TcCo2Pd2 in P6_3/mmc, #194
functional: r²SCAN
D_calc: 10.69 g/cm3
energy above the convex hull of competing phases: 113 meV/atom
E_coh: 4.72 eV atom⁻¹
Fermi-level density of states: 0.65 per eV per atom

LuBi2O4Br in P4/mmm, #123
functional: HSE
computed lowest direct bandgap: 2.79 eV

ZrIrB in Pmma, #51
functional: r²SCAN
D_calc: 12.08 g/cm3
E_coh: 7.24 eV atom⁻¹
Fermi-level density of states: 0.314 per eV per atom

GdPt2Cd5 in Pmmn
functional: r²SCAN
D_calc: 10.76 g/cm3
energy above the convex hull of competing phases: 50 meV/atom
E_coh: 3.05 eV atom⁻¹
Fermi-level density of states: 0.39 per eV per atom

WMnB in Pnma
functional: r²SCAN
D_calc: 12.99 g/cm3
E_coh: 6.15 eV atom⁻¹
Fermi-level density of states: 0.303 per eV per atom

L10 MnPd
functional: GGA-PBE
volume per atom: 14.6 Å³ per atom
experimental value: volume 14.84 Å³/atom (diffraction)

half-Heusler TaFeSb
functional: GGA-PBE
volume per atom: 17.6 Å³ per atom

LiBe2AlO4 in P-3m1
functional: r²SCAN
shear modulus of elasticity: 138 GPa
Young's modulus of elasticity: 330 GPa

Co2O2(SO4)·2H2O in I-4, #82
functional: r2SCAN+rVV10
net magnetization: 0.00 μB per atom

ordered Mg0.75Zn0.25O in C2/m, #12
functional: r2SCANh
computed bandgap energy: 5.07 eV

TlVMoCl6 in P3m1, #156
functional: r2SCAN+U
maximum local magnetic moment: 2.43 μ_B
saturation magnetization: 0.00 T

LaMnPdSi2 in I-4m2, #119
functional: r²SCAN
D_calc: 6.42 g/cm3
energy above the convex hull of competing phases: -28 meV/atom
E_coh: 4.94 eV atom⁻¹
Fermi-level density of states: 0.30 per eV per atom

Sc3BePb in Pm-3m, #221
functional: r²SCAN
volume per atom: 22.4 Å³ per atom

W2CoOsB2 in Pmc21
functional: r²SCAN
D_calc: 16.04 g/cm3
energy above the convex hull of competing phases: 145 meV/atom
E_coh: 7.07 eV atom⁻¹
Fermi-level density of states: 0.38 per eV per atom

KMnNi2P2 in P-3m1, #164
functional: r²SCAN
D_calc: 4.52 g/cm3
energy above the convex hull of competing phases: 47 meV/atom
E_coh: 3.93 eV atom⁻¹
Fermi-level density of states: 0.34 per eV per atom

LuO(OH) in R-3m
functional: r2SCANh
E_f: -2.82 eV atom⁻¹